Simulation summary

## CoTi [Pm-3m, cubic]
DFT (PBE) results
remark: not the ground state
V/N: 13 A^3/atom

## ordered AlP0.375As0.625 [Amm2, orthorhombic]
PET-OMat-S (machine-learned potential) results
V/N: 22 A^3/atom

## RbGaO2 [Fd-3m], -2% biaxial strain in the (001) plane
DFT (PBEsol) results
V/N: 18 A^3/atom

## Ir3O8Rh [Cmmm, orthorhombic]
MACE-MPA-0 (machine-learned potential) results
V/N: 11 A^3/atom

## S4Se4TaW3 [P3m1, trigonal]
GFN1-xTB (tight binding) results
V/N: 18 A^3/atom

## ordered In0.5Ga0.5Se [Pmn21, orthorhombic]
PET-OMAD-S (machine-learned potential) results
V/N: 24 A^3/atom

## rock-salt AgCl [Fm-3m], started as P21/m
PET-MAD-S 1.6 (machine-learned potential) results
V/N: 21 A^3/atom
measured: volume 21.33 Å³/atom (diffraction)

## silver(I) selenide [Fm-3m, cubic], (001)-plane biaxial strain: -2.4%
DFT (PBEsol) results
V/N: 21 A^3/atom
measured: unstrained Ag2Se (P212121): volume 19.80 Å³/atom (diffraction)

## Ge4Sn3Te7 [C2/m, monoclinic], (010)-plane biaxial strain: +3%
DFT (PBE) results
V/N: 31 A^3/atom

## ordered In0.5Ga0.5P [P3m1, trigonal]
DFT (PBE) results
V/N: 24 A^3/atom

## TiW [Pm-3m, cubic], -1.2% [111] uniaxial strain
DFT (PBEsol) results
V/N: 16 A^3/atom

## CdGaInSe4 [P222, orthorhombic]
DFT-LDA results
V/N: 26 A^3/atom

## InGaN2 [P3m1]
PW91 results
V/N: 14 A^3/atom

## zinc telluride [P6422, hexagonal]
DFT-LDA results
V/N: 25 A^3/atom
measured: ZnTe (F-43m): volume 28.22 Å³/atom (diffraction)

## Nb2V2WMo [C2/m]
DFT (PBE) results
V/N: 16 A^3/atom

## ordered AgTa0.5Nb0.5O3 [R3, rhombohedral]
MACE-MPA-0 (machine-learned potential) results
V/N: 13 A^3/atom

## SrHfMo2P6 [Pma2], +1.5% biaxial strain in the (001) plane
DFT (PBEsol) results
V/N: 18 A^3/atom

## aluminium antimonide [P4/nmm, tetragonal]
optB88-vdW results
V/N: 24 A^3/atom
measured: AlSb (F-43m): volume 28.86 Å³/atom (diffraction)

## ordered In0.5Al1.5O3 [Cm, monoclinic], (001)-plane biaxial strain: -1%
PBE+D3(BJ) results
V/N: 11 A^3/atom

## rock-salt tantalum monocarbide [Fm-3m, cubic]
r2SCAN meta-GGA results
V/N: 11 A^3/atom
measured: volume 11.04 Å³/atom (diffraction)

## Mn2NiSe4 [Fd-3m, cubic], +0.75% [001] uniaxial strain
DFT (PBE) results
remark: doubtful
V/N: 19 A^3/atom

## GaGe2S5Sb [P3m1, trigonal]
rev-vdW-DF2 results
V/N: 21 A^3/atom

## ordered HfS1.75Se0.25 [P3m1, trigonal]
r2SCAN+D3(BJ) results
V/N: 23 A^3/atom

## mercuric telluride [I-4m2, tetragonal]
DFT (PBEsol) results
V/N: 35 A^3/atom
measured: HgTe (F-43m): volume 33.85 Å³/atom (diffraction)